compound	symmetry	case	measured	theory	remark	result
cristobalite-like GeSe2	I-42d	-	-	DFT (PBEsol)	-	lowest q = 0 optical phonon frequency ν_opt (minus sign if imaginary) 47.11 cm-1
Ca₂OsBiO₆	R3̄	-	-	DFT (r2SCAN)	-	incompressibility 135 GPa
CdAsI	P2₁/m	+3% biaxial strain in the (001) plane	-	DFT-LDA	-	V/N 31.4 A^3/atom
IrGe2	C2/m	-	-	DFT (PBEsol)	-	DOS near E_F (about ±0.2 eV) 0.316 states/eV per atom
tantalum(V) oxide	C2/m	+4.5% shear strain between [001] and [010]	unstrained Ta2O5 (Amm2): band gap = 4.0 eV (powder, diffuse reflectance)	B3LYP	-	theoretical minimum direct energy gap 5.140 eV; median ħω of optical transitions 9.664 eV
ordered Ca₀.₅Sr₀.₅S₀.₅Te₀.₅	R3m	-	-	DFT (PBEsol)	-	θ_D from elastic constants 284.7 K
CoAl₂SO₈	Cmmm	+1.6% biaxial strain in the (001) plane	-	DFT-LDA	-	DOS near E_F (about ±0.4 eV) 0.292 states/eV per atom; spin polarization P close to the Fermi level -47.11 %; maximum spin magnetic moment on a single atom 0.634 μB
CuAlGaTe₄	P222	-	-	SevenNet-0 (machine-learned potential)	without LO-TO splitting	top zone-centre optical mode 290 cm-1
Zr₃W₃C₅	Cm	+1% biaxial strain in the (001) plane	-	rev-vdW-DF2	-	V/N 12.7 A^3/atom
CoNiP	P4/nmm	-1.5% biaxial strain in the (100) plane	-	hybrid DFT (HSE06)	doubtful: the average over energy may be far from the value at the Fermi level itself, and can even change the other way	DOS near E_F (about ±0.2 eV) 0.073 states/eV per atom
HfO₃	Cmcm	-0.5% biaxial strain in the (010) plane	-	rev-vdW-DF2	-	onset of the high-absorption region (α ≥ 10/μm) 5.526 eV; reflectance at 589 nm 12.95 %; refractive index at 589 nm 2.124; optical constant k at λ = 589 nm 0.000; refractive index at 193 nm 3.023; optical constant k at λ = 193 nm 0.483
Pt₃Ni₃Zn₂	Pmmm	-	-	hybrid DFT (HSE06)	-	V/N 13.5 A^3/atom
MoFeIr₂	P4/mmm	-1.2% uniaxial strain along [001]	-	DFT (r2SCAN)	-	DOS near E_F (about ±0.2 eV) 0.644 states/eV per atom; average band velocity magnitude at E_F 4.264 10⁵ m/s; ΔE vs. the undeformed cell 2.695 meV atom⁻¹; uniaxial stress (+ tensile, − compressive) -5.240 GPa
MgScAg₂	P4/mmm	on the lattice of MgYAg2	-	r²SCAN+SOC	-	DOS near E_F (about ±0.2 eV) 0.586 states/eV per atom; average band velocity magnitude at E_F 5.573 10⁵ m/s
RuCo6Ni	P4/mmm	-	-	DFT (r2SCAN)	-	v_t (polycrystal) 3.000 km/s; θ_D from elastic constants 445.4 K
Mn4Co3Pt	P4/mmm	-	-	DFT (PBEsol)	-	incompressibility 211 GPa
ordered Hf₀.₅Zr₀.₅B₂	P6/mmm	-1% biaxial strain in the (10-10) plane	-	HISS	-	DOS near E_F (about ±0.2 eV) 0.086 states/eV per atom; ΔE vs. the undeformed cell 4.317 meV atom⁻¹; mean in-plane stress (negative in compression) -7.096 GPa
ordered Ta₀.₆₂₅Nb₀.₃₇₅	P4/mmm	-	-	r²SCAN-L	-	DOS near E_F (about ±0.2 eV) 1.477 states/eV per atom
Rb₂AsGeH	P2₁/m	-	-	rev-vdW-DF2	-	V/N 28.3 A^3/atom
ordered Sc₀.₄Ga₀.₂Al₀.₄N	I4̄m2	-	-	DFT (PBEsol)	-	V/N 12.1 A^3/atom
CuInSi₂O₆	R3	-	-	DFT-LDA	doubtful	hole effective mass m_h* harmonically averaged over directions 4.194 m_0
hafnium digermanide	P6/mmm	-	-	DFT (r2SCAN)	-	ρ_calc 9.672 g cm⁻³; average nearest-neighbour interatomic distance 2.675 Å; unit-cell parameter a 4.326 Å; cell length c 3.430 Å; d_min(Hf–any atom) 3.030 Å
strontium fluorotitanate	Fm3̄m	-	-	LAK	doubtful: it includes the strain energy of another functional's geometry	formation energy -3.99 eV/atom
CoMo11	Immm	-	-	MACE-MPA-0 (machine-learned potential)	-	V/N 15.4 A^3/atom